Computed values

Ag4Pb in R-3m, no. 166 was studied in BEEF-vdW, where its ΔHf equals 0.11 eV atom⁻¹.
LaTlS2 in Imma was studied in SCAN (remark: doubtful: it includes the strain energy of another functional's geometry), where its energy relative to the R-3m ordering equals 115.6 meV atom⁻¹.
ZrSe2 in R-3m, no. 166 was studied in vdW-DF3-opt2, where its ΔHf equals -1.36 eV atom⁻¹.
LaCoAs in I41md was studied in MACE-MPA-0 (machine-learned potential), where its average volume per atom equals 20.3 Å3/atom.
Within DFT-PBEsol, Zr3Pb3C4Ge2 in Pmm2, no. 25 is found to have an average volume per atom of 20.5 Å3/atom.
C7H5Br2NO2 in P-1, no. 2 (under uniaxial strain of +1% in the [010] direction) was studied in r2SCAN+D3(BJ) (remark: doubtful), where its conduction-band effective mass equals 5.84 m_e.
Within hybrid DFT (HSE06), Hf6VSb2 in P-62m, no. 189 is found to have a D(E) averaged from about 0.2 eV below to about 0.2 eV above EF of 0.546 states/eV per atom.
C10H16N2O2 in P-1 (at 1 GPa) was studied in r2SCAN+D3(BJ) (remark: doubtful: the cell may not be fully relaxed; without LO-TO splitting), where its highest phonon wavenumber at q = 0 (without LO–TO splitting) equals 3456 cm⁻¹.
Within MACE-MPA-0 (machine-learned potential), Hf6PbAs2 in P3 (remark: without LO-TO splitting) is found to have a highest phonon wavenumber at q = 0 (without LO–TO splitting) of 249 cm⁻¹.
Within HSE12, Dy2RePt3Si4 in P-4m2, no. 115 is found to have a total magnetic moment per atom of 1.01 μ_B/atom.
Within r2SCAN+D3(BJ), 2H-TaSe2 in P6_3/mmc, no. 194 is found to have an average volume per atom of 22.3 Å3/atom. As measured, it has a volume of 21.58 Å³/atom (diffraction).
Al2W5 in R-3m was studied in HISS, where its average volume per atom equals 15.5 Å3/atom.
Mo2WCo5Ni4 in Pmm2, no. 25 (at 6 GPa) was studied in vdW-DF-C09, where its D(E) averaged from about 0.4 eV below to about 0.4 eV above EF equals 1.109 states/eV per atom.
Within DFT (r2SCAN), Ag4Sn in C2/m, no. 12 (+1.2% (100) biaxial strain) (remark: doubtful) is found to have a D(E) averaged from about 0.2 eV below to about 0.2 eV above EF of 0.244 states/eV per atom.
Within EAM (force field), Ag2Ni in P-3m1 is found to have an elastic stiffness constant C44 of 33.01 GPa, a Poisson's ratio (Hill) of 0.348, an isotropic aggregate VP of 4.100 km s⁻¹, a vt (polycrystal) of 1.977 km s⁻¹ and an elastic-constant Debye temperature TD of 265.6 K.
Within hybrid DFT (HSE06), Nb2Ru3Sn2 in R3m (+2.25% shear strain between [1-100] and [11-20]) is found to have a calculated electronic band gap of 0.65 eV.